Simulation summary

GGA-PBE gives the (001) surface of TiAl2 in I41/amd (6.0 Å film) a vacuum work function of 4.04 eV. DFT-LDA gives the (100) facet of MgSn in Pmmn, orthorhombic (10.6 Å thick layer) a vacuum work function of 3.98 eV. r²SCAN gives a freestanding sheet of KYF2I2 in R3m, rhombohedral (thickness 1 layer) (remark: doubtful) a vacuum work function of 6.66 eV. In experiments on the (0001) surface of Fe2O3 (R-3c), the work function is 4.5 eV (α, single crystal, (0001) face, ion-bombarded surface). r2SCAN+rVV10 predicts that the (0001) facet of Fe2O3 in R-3c, rhombohedral (4.4 Å thick layer) (remark: doubtful) has a vacuum work function of 4.08 eV. revPBE predicts that a (010) surface slab of WZrSi2 (ca. 10 Å thick, in the ordered crystal's own setting, outermost Zr sites occupied by Hf) has a vacuum work function of 3.28 eV. PW91 gives the (010) surface of HfTiSi2 in P21/m (9.2 Å film) a vacuum work function of 3.73 eV. GGA-PBEsol gives the (010) facet of FeGeSi in Ima2, orthorhombic (5.7 Å thick layer) a vacuum work function of 4.64 eV. When Ru (hcp, P63/mmc) is measured, the work function is 4.71 eV (298 K). GGA-PBE predicts that the (110) facet of Ru in Fm-3m, cubic (9.3 Å thick layer) has a vacuum work function of 4.38 eV. In experiments on TaS2 (P63/mmc), the work function is 5.6 eV. DFT-LDA predicts that a freestanding sheet of 2H-TaS2 (2-layer stack) has a vacuum work function of 6.19 eV. PBEsol+D3(BJ) predicts that the (110) facet of α-ThSi2-type SrSi2 (10.9 Å thick layer) has a vacuum work function of 3.37 eV. PBE+D3(BJ) predicts that a sheet of Zr2HfSnTe8 in P2/m (1 layer) has a vacuum work function of 5.08 eV. GGA-PBEsol predicts that a (110) surface slab of LiAg (t ≈ 13 Å, outermost Li atoms replaced with Hf) has a vacuum work function of 3.94 eV. PBE+D3(BJ) predicts that a freestanding sheet of TiSSe in P3m1, trigonal (2-layer stack) has a vacuum work function of 5.54 eV. GGA-PBE predicts that the (11-20) surface of HgCd in R-3m (7.1 Å film) has a vacuum work function of 4.09 eV. GGA-PBEsol predicts that the (11-20) facet of InBNSb in R3m, rhombohedral (7.2 Å thick layer) has a vacuum work function of 4.45 eV. As measured, NbB (Cmcm) has a work function of 3.61 eV (298 K). GGA-PBEsol gives the (001) facet of CrB-type NbB in Cmcm, orthorhombic (7.9 Å thick layer) a vacuum work function of 3.50 eV. GGA-PBE predicts that the (100) facet of D022 TaPd3 in I4/mmm, tetragonal (5.9 Å thick layer) has a vacuum work function of 4.57 eV. GGA-PBE gives the (100) facet of TiWGe2Si2 in C2, monoclinic (8.3 Å thick layer) a vacuum work function of 4.39 eV. r²SCAN predicts that gallium substituting for iron in a sheet of H2FeO2 (1 out of 7) (remark: doubtful: two programs disagree under PBEsol) has a vacuum work function of 1.58 eV. DFT-LDA gives a freestanding sheet of ReSSe in R3m, rhombohedral (3-layer stack) (remark: doubtful) a vacuum work function of 4.44 eV. DFT-LDA predicts that the (111) facet of β1-Ni3Si (8.1 Å thick layer) has a vacuum work function of 5.06 eV. GGA-PBEsol predicts that the (11-20) facet of MnFe2Co in P3m1, trigonal (3.7 Å thick layer) (remark: doubtful: the cells may differ in a second way, such as a distortion that only some of them made, so their differences needn't come from the stated change) has a vacuum work function of 4.58 eV. GGA-PBEsol predicts that the (10-10) facet of Ta2NbN3 in P-62c, hexagonal (4.5 Å thick layer) has a vacuum work function of 4.42 eV. GGA-PBE gives the (010) facet of WTiO4 in Cmmm, orthorhombic (3.5 Å thick layer) a vacuum work function of 4.65 eV.